First-principles data

Q: What does r²SCAN+D3(BJ) give for C$_{8}$H$_{18}$N$_{2}$O$_{4}$ (C2/m) (remark: without LO-TO splitting)?
A: The highest optical phonon frequency at Γ is 3139 cm-1.

Measurements on BaAu2P4 (Fddd) at ambient pressure find a volume of 22.54 Å³/atom (293 K, diffraction).
Task: estimate the PBEsol result for BaAu2P4 (Fddd) (at 2 GPa).
Answer: atomic volume 21.3 A^3/atom

In experiments on Cu2ZnSnS4 (I-4), the formation enthalpy is -468 kJ/mol, or -0.606 eV per atom (at 298 K, by reaction calorimetry from simple sulphides).
Q: What does SCAN+rVV10 give for Cu2ZnSnS4 (Pmc21) (remark: doubtful: it includes the strain energy of another functional's geometry)?
A: The formation enthalpy is -0.54 eV atom⁻¹.

Q: What does PBEsol give for MgB$_{2}$GeO$_{6}$ (R$\bar{3}$) (under 8 GPa)?
A: The onset energy of strong light absorption (abs. coeff. 10/μm) is 5.895 eV, the reflectance (589 nm) is 9.339 %, the n at 589 nm is 1.880, the absorption index k at 589 nm is 0.000, the n at 193 nm is 2.270 and the absorption index k at 193 nm is 0.267.

Q: What does rVV10 give for C12H4Cl4S4 (P21/c) (at 3 GPa) (remark: doubtful)?
A: The harmonic average of the effective mass of holes over crystal directions is 4.861 m_e.

Task: estimate the SevenNet-0+D3(BJ) (machine-learned potential) result for Sc$_{2}$CF$_{2}$ (R$\bar{3}$m).
Answer: atomic volume 13.0 A^3/atom

Q: What does r2SCAN give for PbSi$_{8}$C (R3m)?
A: The formation enthalpy is 0.37 eV atom⁻¹.

Q: What does PBEsol give for La2MnO4 (I4/mmm)?
A: The atomic volume is 13.2 A^3/atom.

Q: What does LDA give for HfNbTaTiC$_{4}$ (P$\bar{1}$)?
A: The density of states within about 0.4 eV of the Fermi energy is 0.298 states/eV per atom.

Q: What does r²SCAN+rVV10 give for C$_{12}$H$_{36}$Cl$_{12}$O$_{6}$S$_{6}$Tc$_{3}$ (P$\bar{1}$)?
A: The maximum first-shell Cl–neighbour separation r$_{max}$ is 3.057 angstrom.

Q: What does PBEsol give for W$_{2}$CoPtSi$_{2}$ (R$\bar{3}$m)?
A: The atomic volume is 15.9 A^3/atom.

Q: What does LDA give for Li$_{2}$TlAsS$_{4}$ (I$\bar{4}$2m) (remark: without LO-TO splitting)?
A: The highest optical phonon frequency at Γ is 396 cm-1.

Task: estimate the HSE06+D3(BJ) result for C$_{4}$H$_{3}$BrN$_{2}$ (P2$_{1}$/c) (under 3 GPa) (remark: without LO-TO splitting).
Answer: highest optical phonon frequency at Γ 3227 cm-1

Q: What does PBEsol+SOC give for GdOCl (P4/nmm)?
A: The maximum local spin moment is 6.739 μB and the maximum absolute local orbital moment is 0.020 μB.

Task: estimate the HSE06 result for Sc$_{6}$TeO$_{4}$ (C2/m).
Answer: atomic volume 14.6 A^3/atom

Task: estimate the r2SCAN result for YLuCd2P2O2 (P2/m).
Answer: formation enthalpy -1.90 eV atom⁻¹

Task: estimate the rev-vdW-DF2 result for C$_{10}$H$_{8}$Br$_{2}$Cl$_{2}$N$_{2}$Pt (P$\bar{1}$).
Answer: electron effective mass 3.13 m_e

Q: What does MACE-MPA-0 (machine-learned potential) give for SrTiF$_{6}$ (R$\bar{3}$m)?
A: The atomic volume is 13.8 A^3/atom.

Task: estimate the r2SCAN result for Sc$_{5}$Sb$_{4}$S (I4/mmm).
Answer: unit cell dimension a 4.087 angstrom, c-axis lattice parameter 28.70 angstrom, volumetric mass density 5.153 g/cm³ and average nearest-neighbor distance 2.791 angstrom

Task: estimate the vdW-DF3-opt1 result for Sr6SnSiNF (F-43m).
Answer: formation enthalpy -1.21 eV atom⁻¹

Task: estimate the B1WC result for Na$_{2}$PbI$_{4}$ (Imma) (ordered, space group Imma, 46% unlike pairs) (remark: doubtful: it includes the strain energy of another functional's geometry).
Answer: ΔE vs. Cmmm order 41.01 meV per atom

Q: What does r2SCAN give for Ti$_{3}$Ru$_{2}$Pt (P4/mmm)?
A: The formation enthalpy is -0.83 eV atom⁻¹.

Task: estimate the PBEsol+U+SOC result for SmNiRuGe2 (I-4m2).
Answer: density of states within about 0.2 eV of the Fermi energy 0.888 states/eV per atom, maximum local spin moment 5.257 μB and maximum absolute local orbital moment 1.901 μB

Task: estimate the r2SCAN result for SrGaTaO$_{5}$ (C2/c) (-1.5% [010] uniaxial strain).
Answer: harmonic average of the effective mass of holes over crystal directions 2.651 m_e, strain energy 2.108 meV per atom and uniaxial stress (+ tensile, − compressive) -3.111 GPa

Task: estimate the r2SCAN result for Ta$_{3}$Rh$_{3}$Cu$_{4}$ (P3m1).
Answer: volumetric mass density 12.67 g/cm³, average nearest-neighbor distance 2.685 angstrom, unit cell dimension a 2.757 angstrom, c-axis lattice parameter 22.02 angstrom and mean bond length between the Rh site and its 12 nearest neighbours 2.717 angstrom

Task: estimate the PBEsol result for HfZr$_{2}$PtAu$_{2}$Al$_{3}$ (Amm2) (ε$_{biax}$ = -3% in the (001) plane).
Answer: atomic volume 17.3 A^3/atom

Task: estimate the LDA result for Ga$_{2}$AlB$_{2}$N$_{5}$ (Imm2) (shear strain of +1.8% between the [010] and [001] directions) (remark: doubtful).
Answer: electron effective mass 0.45 m_e

Task: estimate the PBEsol result for Ta$_{3}$Ti$_{2}$W$_{3}$ (Immm).
Answer: atomic volume 16.5 A^3/atom

Task: estimate the PBEsol result for Ca3Ga2O6 (I4/mmm).
Answer: electron effective mass 0.37 m_e

Task: estimate the LAK result for LiNi$_{5}$ (R32).
Answer: density of states within about 0.2 eV of the Fermi energy 0.855 states/eV per atom, spin polarization P close to the Fermi level -71.32 % and maximum local spin moment 0.769 μB

As measured, unstrained MgNb2O6 (Pbcn) has an optical gap of 4.2 eV (single crystal, 15 K, optical absorption edge).
Q: What does r2SCAN give for MgNb$_{2}$O$_{6}$ (P$\bar{3}$1m) (at the lattice parameters of MgV$_{2}$O$_{6}$)?
A: The calculated E$_{g}$ (direct) is 3.646 eV.

Q: What does rVV10 give for C$_{2}$H$_{6}$S$_{2}$ (P2$_{1}$2$_{1}$2$_{1}$) (shear strain of +1.5% between the [100] and [010] directions) (remark: doubtful: the cell isn't fully relaxed)?
A: The harmonic average of the effective mass of holes over crystal directions is 4.093 m_e, the strain energy is 0.080 meV per atom and the shear stress component is 0.045 GPa.